rhombohedral ordered In0.25Al0.75P [R3m], -0.75% biaxial strain in the (10-10) plane | PET-MAD-S 1.6+D3(BJ) (machine-learned potential) | energy relative to the unstrained cell: 1.075 meV/atom | mean in-plane stress, positive in tension: -1.121 GPa
orthorhombic NaCoF4 [Pbcn] | PBE+U | largest spin moment on one atom: 3.240 μB
rhombohedral PtCu6 [R-3m], at 5 GPa | DFT-r2SCAN | change in volume: -2.654 %
tetragonal Na2Mn2CS [P4mm] | DFT-PBE | magnetic moment: 0.35 μB/atom
B2 AlRu [Pm-3m] | PET-MAD-S 1.6 (machine-learned potential) | formation energy: -0.71 eV/atom [measured: formation enthalpy = -124 kJ/mol (give or take 0.017, by direct synthesis calorimetry)]
trigonal Sn3S2Se4 [P-3m1], P-3m1 order with 17% unlike pairs | DFT (LDA) | calculated smallest direct gap: 0.737 eV
ordered PtSe1.5S0.5, two-dimensional (2D) nanosheet | DFT-PBE | calculated smallest direct gap: 1.619 eV
trigonal InGaAlP3 [P3m1], -1.5% uniaxial strain along [1-100] | DFT-PBE | energy relative to the unstrained cell: 1.781 meV/atom | uniaxial stress, positive in tension: -1.633 GPa
orthorhombic LuGaSn [Imma], at 3 GPa | DFT-PBE | density of states within about 0.2 eV of the Fermi level: 0.454 states/eV per atom
orthorhombic MgMnF4 [Cmmm], on the lattice of MgCoF4 | DFT-HSE06 | largest spin moment on one atom: 4.639 μB
monoclinic HfMn3Fe3Ge6 [P2], +2% uniaxial strain along [100], other dimensions held | DFT-PBEsol | magnetic moment: 0.76 μB/atom
orthorhombic lead scandium antimonate (Pb2ScSbO6) [Amm2] | DFT-PBEsol | volume: 13.5 Å³/atom
orthorhombic Ce2SnS5 [Pbam] | DFT-r2SCAN | magnetic moment: 0.22 μB/atom
orthorhombic Al3AsSb2 [Imm2] | DFT-PBE | lowest optical phonon at the zone centre (negative if imaginary): 66.09 cm⁻¹
cubic Ni2ZnGe [Fm-3m], at 6 GPa | DFT-PBE | volume: 11.9 Å³/atom
rock-salt BaO [Fm-3m] | DFT (LDA) (remark: doubtful) | static dielectric constant: 58.7 [measured: static permittivity = 34 (298 K)]
monoclinic ordered Ge1.5Si1.5N4 [Cc], +3% biaxial strain in the (001) plane, other dimensions held | GLLB-SC (remark: doubtful) | hole mass (harmonic mean over directions): 1.378 m_e
SnSe2, sheet, on the lattice of ZrSe2 | optB88-vdW | electron affinity: 5.42 eV
WB4 [Immm], -0.75% biaxial strain in the (001) plane | DFT-PBEsol | volume: 8.3 Å³/atom [measured: unstrained WB4 (P63/mmc): volume = 7.42 Å³/atom (diffraction)]
tetragonal La2CrO6 [I-42m], -1% biaxial strain in the (001) plane | DFT-PBE | lattice constant a: 4.256 Å | lattice constant c: 15.77 Å | density: 4.950 g/cm³ | mean distance to the nearest neighbour: 1.996 Å | shortest distance from La to its first shell of neighbours: 2.425 Å | longest distance from La to its first shell of neighbours: 2.460 Å
orthorhombic germane (GeH4) [Cmcm] | DFT-PBE (remark: doubtful: it includes the strain energy of another functional's geometry) | formation energy: 0.33 eV/atom
orthorhombic ordered Ge0.5Si0.5O2 [Cmmm], -1% uniaxial strain along [100] | DFT-PBE | lattice constant a: 6.065 Å | lattice constant b: 6.194 Å | lattice constant c: 2.811 Å | density: 5.180 g/cm³ | mean distance to the nearest neighbour: 1.816 Å | shortest distance from O to its first shell of neighbours: 1.800 Å
pre-perovskite PTO, -0.75% biaxial strain in the (001) plane | DFT-PBE | volume: 15.1 Å³/atom [measured: unstrained PbTiO3 (I4/m): volume = 14.65 Å³/atom (293 K, diffraction)]
tetragonal InGaPAs [P-4m2], +0.75% biaxial strain in the (001) plane | DFT-PBEsol | volume: 24.1 Å³/atom